1. Sr2TiHfO6 (P4/mmm): TPSS V/N 13.1 Å3/atom
2. NbTi₃O₈ (Pmm2), (010)-plane biaxial strain: -1.2%: DFT (r2SCAN) V/N 17.3 Å3/atom
3. zincblende Si₀.₅Ge₀.₅ (F-43m): GFN1-xTB (tight binding) V/N 23.1 Å3/atom
4. Mg3ZnO4 (R-3m), -0.5% uniaxial strain along [0001]: SevenNet-0 (machine-learned potential) V/N 9.8 Å3/atom
5. ordered Mg₀.₅Zn₀.₅O (Pm), (001)-plane biaxial strain: -2.25%: DFT (PBE) V/N 12.0 Å3/atom
6. ordered NiGe₀.₁₂₅Si₀.₈₇₅ (Cm), (001)-plane biaxial strain: -1.6%: DFT (PBEsol) V/N 11.8 Å3/atom
7. TaRhCo₂ (P4/mmm): DFT (PBE) V/N 13.0 Å3/atom
8. ordered In₀.₇₅Ga₀.₂₅P₀.₂₅As₀.₇₅ (Pmm2): DFT (PBEsol) V/N 26.1 Å3/atom
9. ordered VSi₀.₅Ge₀.₅ (Pmmm): PET-OMAD-S (machine-learned potential) V/N 13.3 Å3/atom
10. half-Heusler TiCoSb: r2SCAN+rVV10 V/N 16.6 Å3/atom
11. ordered Sb₀.₅As₂.₅Ga₂ (Cm): GFN1-xTB (tight binding) V/N 23.7 Å3/atom
12. CoPt₂Ni₂Si₄ (P3m1): DFT (PBE) V/N 14.4 Å3/atom
13. zinc-blende InP (F-43m): PBE+D3 V/N 25.8 Å3/atom; vs expt.: volume = 25.41 Å³/atom (diffraction)
14. ordered K₀.₅Li₀.₅NbO₃ (R3), (0001)-plane biaxial strain: -2%: MACE-MPA-0 (machine-learned potential) V/N 14.8 Å3/atom
15. ordered PbHf₀.₅Ti₀.₅O₃ (R3m), (11-20)-plane biaxial strain: +1%: PET-OMat-S (machine-learned potential) V/N 13.8 Å3/atom
16. TaMo3 (R-3m): MACE-MPA-0 (machine-learned potential) V/N 16.3 Å3/atom